First-principles data

MACE-MPA-0 (machine-learned potential) predicts that HgSTeZn [R3m] has an elastic stiffness c44 of 12.05 GPa, a polycrystalline Poisson's ratio ν (Hill average) of 0.355, an aggregate compressional wave velocity VP of 2.925 km s⁻¹, a polycrystalline shear wave velocity of 1.389 km s⁻¹ and an elastic-constant Debye temperature TD of 152.7 K. DFT-PBE predicts that C6Fe12Mn11 [Fm-3m] has a magnetic moment of 1.04 μB per atom. PBE0 gives wurtzite InP [P63mc] (uniaxially strained by +3% along [0001]) a computed min. direct gap of 1.698 eV. In experiments on InP (P63mc), the band gap is 1.42 eV (nanostructure, 300 K, photoluminescence). PET-MAD-S 1.6 (machine-learned potential) predicts that HfNb2N3 [I4/mmm] (+1% uniaxial strain along [001]) has a ΔE vs. the undeformed cell of 1.169 meV atom⁻¹ and a stress along the uniaxial loading direction (positive for tension) of 3.389 GPa. MACE-MPA-0 (machine-learned potential) predicts that Al6As2P3Sb [C2] (+3.6% shear deformation between [010] and [001]) has a ΔE vs. the undeformed cell of 4.781 meV atom⁻¹ and a shear component of the stress tensor of 1.861 GPa. SCAN gives Se2Zr [P63/mmc] (remark: doubtful: it includes the strain energy of another functional's geometry) a total energy with respect to the P42/nmc structure of -115.4 meV atom⁻¹. PBE+D3(BJ) predicts that HfSSe3Sn [P3m1] (under an applied pressure of 4.5 GPa) has a min. optical phonon freq. at Γ (imag. as negative) of 36.52 cm-1. rev-vdW-DF2 gives Br2MnO2Ti [Pmm2] ((001) plane strained biaxially by +2%) a cell volume per atom of 19.1 Å3/atom. AM05 predicts that fluorite-type F2Sr (remark: without LO-TO splitting) has a highest-frequency Γ mode without LO–TO splitting of 276 cm-1. When F2Sr (Fm-3m) is measured, the highest zone-centre phonon is 383 cm⁻¹ (fluorite, 300 K). GLLB-SC predicts that double perovskite Ba2O6WZn has an electron effective mass of 2.09 m₀. SevenNet-0 (machine-learned potential) predicts that KLaO6Zr2 [Pmm2] has a Voigt–Reuss–Hill shear modulus of 58.17 GPa, a Young's modulus (Voigt–Reuss–Hill average) of 151.4 GPa, a polycrystalline Poisson's ratio ν (Hill average) of 0.301, an aggregate compressional wave velocity VP of 6.315 km s⁻¹, a polycrystalline shear wave velocity of 3.369 km s⁻¹ and an elastic-constant Debye temperature TD of 456.5 K. DFT-PBE gives CuFeNdSi3 [P-6m2] a spin polarization ratio near the Fermi energy of 78.59 % and a largest on-site spin moment of 2.979 Bohr magnetons. DFT-PBEsol predicts that S2Zr [P21/c] has a formation energy per atom of -1.58 eV/atom. Measurements on S2Zr (α, P-3m1) find a formation enthalpy of -577.39 kJ/mol, or -1.9948 eV/atom (298 K). PET-MAD-S 1.6+D3(BJ) (machine-learned potential) predicts that CdMoO6Te [P-421m] ((001) plane strained biaxially by +2%) has a min. optical phonon freq. at Γ (imag. as negative) of 39.67 cm-1. GW (G0W0@PBE) predicts that BiI2S2Sb [Pmn21] has a computed bandgap energy of 2.19 eV. DFT-r2SCAN predicts that Mn3O6Rh [P21/c] has a largest on-site spin moment of 3.990 Bohr magnetons.